First-principles data

In2C3N6 (C2/m); optB88-vdW; computed band-gap energy: 1.08 eV
TiRh2 (Cmmm), (001) plane strained biaxially by +1%; LDA; computed band-gap energy: 0.00 eV
ordered Cd0.25Mg0.75Te (Pmm2); HSE06; computed band-gap energy: 2.71 eV; vs experimental value: Cd0.25Mg0.75Te (alloy, F-43m): band gap 2.8 eV (film)
Ba2CN2F2 (P-3m1); revTPSS; computed band-gap energy: 3.91 eV
RuNiSi2 (Cm); HSE06; computed band-gap energy: 0.00 eV
Cs2MoF5 (P4/mmm), (001) plane strained biaxially by -0.75%; LDA (remark: not the ground state); computed band-gap energy: 0.76 eV
NiWO4 (P-1); HISS (remark: not the ground state); computed band-gap energy: 4.51 eV; vs experimental value: NiWO4 (P2/c): optical gap 3.0 eV (from a Tauc plot that assumes an indirect gap, at room temperature, by optical absorption, on a platelet of compacted powder)
LiZrRuAs (F-43m); LDA (VWN); computed band-gap energy: 0.41 eV